First-principles data

crystal, symmetry, system, theory, result, observed
cesium tetramolybdate, P6₃, -, "r2SCAN+U, harmonic", "minimum Γ-point optical phonon frequency using r2SCAN with a Hubbard U correction (imaginary modes negative) 20 cm^-1; r2SCAN+U maximum zone-center phonon frequency without the nonanalytic correction 1022 cm^-1; lowest vibrational frequency among modes that double the unit cell (r2SCAN with Hubbard U, negative for an unstable mode) 14 cm^-1; imaginary soft-mode frequency from r2SCAN with a Hubbard U correction (most negative value, 0 if none) 0 cm^-1; maximum phonon frequency (r2SCAN+U) 1022 cm^-1; ⟨ωph⟩ (r2SCAN+U) 365 cm^-1", -
CaV₂O₄, I4₁/a, -, "harmonic phonons (r2SCAN+U, with PBEsol+U's Born charges)", "minimum Γ-point optical phonon frequency using r2SCAN with a Hubbard U correction (imaginary modes negative) 148 cm^-1; r2SCAN+U maximum zone-center phonon frequency without the nonanalytic correction 661 cm^-1; lowest vibrational frequency among modes that double the unit cell (r2SCAN with Hubbard U, negative for an unstable mode) 56 cm^-1; imaginary soft-mode frequency from r2SCAN with a Hubbard U correction (most negative value, 0 if none) 0 cm^-1; maximum phonon frequency (r2SCAN+U) 665 cm^-1; ⟨ωph⟩ (r2SCAN+U) 362 cm^-1", -
Cu₂Ta₄O₁₁, C2/c, -, "r2SCAN+U, harmonic", "minimum Γ-point optical phonon frequency using r2SCAN with a Hubbard U correction (imaginary modes negative) 36 cm^-1; r2SCAN+U maximum zone-center phonon frequency without the nonanalytic correction 906 cm^-1; lowest vibrational frequency among modes that double the unit cell (r2SCAN with Hubbard U, negative for an unstable mode) 13 cm^-1; imaginary soft-mode frequency from r2SCAN with a Hubbard U correction (most negative value, 0 if none) -12 cm^-1; maximum phonon frequency (r2SCAN+U) 906 cm^-1", -
ferric oxide, Cmc2₁, element: Fe, "harmonic phonons (r2SCAN+U, with PBEsol+U's Born charges)", "minimum Γ-point optical phonon frequency using r2SCAN with a Hubbard U correction (imaginary modes negative) 108 cm^-1; r2SCAN+U maximum zone-center phonon frequency without the nonanalytic correction 861 cm^-1; lowest vibrational frequency among modes that double the unit cell (r2SCAN with Hubbard U, negative for an unstable mode) 31 cm^-1; imaginary soft-mode frequency from r2SCAN with a Hubbard U correction (most negative value, 0 if none) 0 cm^-1; maximum phonon frequency (r2SCAN+U) 937 cm^-1; ⟨ωph⟩ (r2SCAN+U) 362 cm^-1", "Fe2O3 (corundum-type alpha, R-3c): highest zone-centre phonon 614 cm⁻¹ (powder, Raman)"
rutile chromium dioxide, P4₂/mnm, -, "r2SCAN+U, harmonic", "minimum Γ-point optical phonon frequency using r2SCAN with a Hubbard U correction (imaginary modes negative) 154 cm^-1; r2SCAN+U maximum zone-center phonon frequency without the nonanalytic correction 681 cm^-1; lowest vibrational frequency among modes that double the unit cell (r2SCAN with Hubbard U, negative for an unstable mode) 119 cm^-1; imaginary soft-mode frequency from r2SCAN with a Hubbard U correction (most negative value, 0 if none) 0 cm^-1; maximum phonon frequency (r2SCAN+U) 683 cm^-1; ⟨ωph⟩ (r2SCAN+U) 420 cm^-1", highest zone-centre phonon 682 cm⁻¹ (polarized Raman spectroscopy)
SrNi2F6, P-31m, -, "harmonic phonons (r2SCAN+U, with PBEsol+U's Born charges)", "minimum Γ-point optical phonon frequency using r2SCAN with a Hubbard U correction (imaginary modes negative) 104 cm^-1; r2SCAN+U maximum zone-center phonon frequency without the nonanalytic correction 465 cm^-1; lowest vibrational frequency among modes that double the unit cell (r2SCAN with Hubbard U, negative for an unstable mode) 37 cm^-1; imaginary soft-mode frequency from r2SCAN with a Hubbard U correction (most negative value, 0 if none) 0 cm^-1; maximum phonon frequency (r2SCAN+U) 497 cm^-1; ⟨ωph⟩ (r2SCAN+U) 260 cm^-1", -
NiMn4O5, I4/m, element: O, "harmonic phonons (r2SCAN+U, with PBEsol+U's Born charges)", "minimum Γ-point optical phonon frequency using r2SCAN with a Hubbard U correction (imaginary modes negative) 159 cm^-1; r2SCAN+U maximum zone-center phonon frequency without the nonanalytic correction 450 cm^-1; lowest vibrational frequency among modes that double the unit cell (r2SCAN with Hubbard U, negative for an unstable mode) 107 cm^-1; imaginary soft-mode frequency from r2SCAN with a Hubbard U correction (most negative value, 0 if none) 0 cm^-1; maximum phonon frequency (r2SCAN+U) 541 cm^-1; ⟨ωph⟩ (r2SCAN+U) 278 cm^-1", -
NiHfO₃, R3c, -, "harmonic phonons (r2SCAN+U, with PBEsol+U's Born charges)", "minimum Γ-point optical phonon frequency using r2SCAN with a Hubbard U correction (imaginary modes negative) 144 cm^-1; r2SCAN+U maximum zone-center phonon frequency without the nonanalytic correction 751 cm^-1; lowest vibrational frequency among modes that double the unit cell (r2SCAN with Hubbard U, negative for an unstable mode) 83 cm^-1; imaginary soft-mode frequency from r2SCAN with a Hubbard U correction (most negative value, 0 if none) 0 cm^-1; maximum phonon frequency (r2SCAN+U) 751 cm^-1; ⟨ωph⟩ (r2SCAN+U) 344 cm^-1", -
Fe5O8, P43212, element: Fe, "r2SCAN+U, harmonic", "minimum Γ-point optical phonon frequency using r2SCAN with a Hubbard U correction (imaginary modes negative) 109 cm^-1; r2SCAN+U maximum zone-center phonon frequency without the nonanalytic correction 731 cm^-1; lowest vibrational frequency among modes that double the unit cell (r2SCAN with Hubbard U, negative for an unstable mode) 71 cm^-1; imaginary soft-mode frequency from r2SCAN with a Hubbard U correction (most negative value, 0 if none) 0 cm^-1; maximum phonon frequency (r2SCAN+U) 733 cm^-1; ⟨ωph⟩ (r2SCAN+U) 362 cm^-1", -